Computed values

Task: estimate the r2SCAN meta-GGA result for Zr4MgC3N2 (P3m1).
Answer: volume per atom 13.0 Å^3/atom

Q: What does VASP (PBEsol with hybrid band edges) give for 650 °C-grown InSe + 20% GaSe alloy (anion share 0.6, Cd dopant at 10^15 atoms/cm³) (remark: an upper limit)?
A: The log₁₀(p/cm⁻³) is 0.0000.

Task: estimate the DFT code (rVV10) result for the Ag form of Ga-substituted siliceous chabazite containing 0 Ge.
Answer: −ΔE_ads(CO) 110 kJ mol⁻¹, −ΔE_ads(CO2) 39.2 kJ mol⁻¹, mass density (ρ) 1.77 g/cm^3 and limiting pore aperture 3.1 angstrom

Task: estimate the r2SCAN+rVV10 result for a (0001)-oriented Th5Ca2Si12 surface (P6/mmm).
Answer: work function φ 3.35 eV

Task: estimate the r2SCAN+rVV10 result for CsKMg2Cl6 (P-6m2).
Answer: volume per atom 26.2 Å^3/atom

Task: estimate the r2SCAN (on a learned potential's structures, which DFT didn't relax again where its forces were small, with any size correction from that potential's own relaxations) result for ZnRbF3 (P6_3/mmc) (ion: Zn, by: vacancy, directions: 1).
Answer: migration barrier for vacancy-mediated Zn diffusion 0.68 eV

Q: What does r2SCAN+rVV10 give for AuBO3 (R-3)?
A: The ρ_calc is 6.14 g/cm^3, the formation energy with respect to competing phases is 146 meV atom⁻¹ and the cohesive energy is 4.96 eV/atom.

Task: estimate the r2SCAN meta-GGA result for WTaSi4 (F222).
Answer: ρ_calc 9.51 g/cm^3, formation energy with respect to competing phases 49 meV atom⁻¹, cohesive energy 6.10 eV/atom and DOS at E_F 0.22 per eV per atom

Q: What does r2SCAN+rVV10 give for a (1 0 0)-oriented defect chalcopyrite Al2CdTe4 surface?
A: The VBM depth below vacuum (semi-local functional) is 6.16 eV and the electron affinity (semilocal DFT) is 4.06 eV.

Task: estimate the VASP (PBEsol with hybrid band edges) result for aluminum-doped germanium with a dopant concentration of 10^20.2 cm⁻³, grown at 600 °C under a hydrogen partial pressure of 10^0 bar.
Answer: log₁₀(p/cm⁻³) 20.20 and acceptor energy level 0.00694 eV

Task: estimate the HSE06 hybrid DFT result for YMgI5 (P2/m).
Answer: theoretical VBM–CBM gap 2.39 eV

Task: estimate the r2SCAN meta-GGA result for RhMgF6 (R-3).
Answer: equilibrium crystal shape (ECS) elongation 1.11, flatness of the Wulff construction 1, area-averaged γ of the equilibrium crystal shape (ECS) 0.37 J m⁻² and formation energy ΔE_f for a 5 nm crystallite -2.470 eV/atom

Q: What does GGA-PBE give for a (1 1 0)-oriented BeIr2 surface (I4/mmm)?
A: The surface energy σ is 2.41 J m⁻².

Task: estimate the r2SCAN meta-GGA result for zircon VLuO4.
Answer: volume per atom 12.8 Å^3/atom
As measured, it has a volume of 12.80 Å³/atom (298 K, diffraction).

Task: estimate the GGA-PBEsol result for Co2YPrI (P-6m2) (remark: 4f moments left out; the magnetic order is undecided).
Answer: magnetic moment 0.00 μB per atom

Task: estimate the HSE06 hybrid DFT result for α-NaOH (Cmcm).
Answer: theoretical smallest direct gap 4.81 eV